With SevenNet-0 (machine-learned potential), we obtain for O substituting for N (next to 1 In, 4 Sc and 1 Y) in YSc2InN4 (space group I4/mmm) (1 in 16) a substitutional energy of -2.55 eV.
Calculations on the (11-20) surface of NbC (space group P63/mmc) (7.8 Å film) with r2SCAN yield a theoretical E<sub>gap</sub> of 0.00 eV. As measured, bulk NbC (Fm-3m) has a band gap of 0 eV (a metal, no gap).